Calculated properties

Experimentally, AuCu3 (Pm-3m) has a volume of 13.08 Å³/atom (diffraction).
Task: estimate the PBEsol result for L12 AuCu3 (Pm-3m).
Answer: V/N 12.8 Å³ per atom

Q: What does PBEsol give for Ti<sub>4</sub>CN<sub>3</sub> (No. 123)?
A: The V/N is 9.4 Å³ per atom.

Measurements on unstrained MoP (P-6m2) find a volume of 14.35 Å³/atom (diffraction).
Task: estimate the PBE result for WC-type MoP (-0.5% uniaxial strain along [11-20]).
Answer: V/N 14.5 Å³ per atom

As measured, Cs2SnCl6 (Fm-3m) has a volume of 30.97 Å³/atom (diffraction).
Q: What does r²SCAN give for vacancy-ordered double perovskite Cs<sub>2</sub>SnCl<sub>6</sub> (No. 225)?
A: The V/N is 31.8 Å³ per atom.

Experimentally, unstrained ZnO (P63mc) has a volume of 11.90 Å³/atom (293 K, diffraction).
Task: estimate the PBEsol result for zinc-blende ZnO (+1.2% uniaxial strain along [110]).
Answer: V/N 11.8 Å³ per atom

Measurements on KLaS2 (R-3m) find a volume of 28.79 Å³/atom (300 K, diffraction).
Q: What does LDA give for KLaS<sub>2</sub> (No. 166)?
A: The V/N is 27.3 Å³ per atom.

Task: estimate the r²SCAN result for ordered K<sub>2</sub>Te<sub>0.5</sub>Se<sub>0.5</sub> (No. 123).
Answer: V/N 41.6 Å³ per atom

Q: What does LDA give for Hf3ZrN4 (P4/mmm)?
A: The V/N is 11.2 Å³ per atom.

Task: estimate the PET-MAD-S 1.6 (machine-learned potential) result for WPtGe2 (Fm-3m).
Answer: V/N 15.0 Å³ per atom

Q: What does PBEsol give for zinc-blende AlP (No. 216) (-1.5% biaxial strain in the (001) plane)?
A: The V/N is 20.1 Å³ per atom.

As measured, NbRu2Al (Fm-3m) at ambient pressure has a volume of 14.43 Å³/atom (diffraction).
Q: What does PBEsol give for L21 NbRu<sub>2</sub>Al (at 12 GPa)?
A: The V/N is 13.7 Å³ per atom.

Experimentally, unstrained CdF2 (Fm-3m) has a volume of 13.03 Å³/atom (diffraction).
Task: estimate the r²SCAN result for fluorite CdF<sub>2</sub> (+0.8% biaxial strain in the (001) plane).
Answer: V/N 13.3 Å³ per atom

Task: estimate the PBE result for LiRhO2 (R-3m).
Answer: V/N 12.1 Å³ per atom

Q: What does PBEsol give for AgNiSn<sub>2</sub> (No. 164)?
A: The V/N is 19.3 Å³ per atom.

Measurements on HfB2 (P6/mmm) find a volume of 9.90 Å³/atom (diffraction).
Task: estimate the PBE result for AlB2-type HfB2 (P6/mmm).
Answer: V/N 10.0 Å³ per atom

Experimentally, ZnTe (F-43m) at ambient pressure has a volume of 28.22 Å³/atom (diffraction).
Q: What does PBE give for zinc-blende ZnTe (at 4.5 GPa)?
A: The V/N is 27.5 Å³ per atom.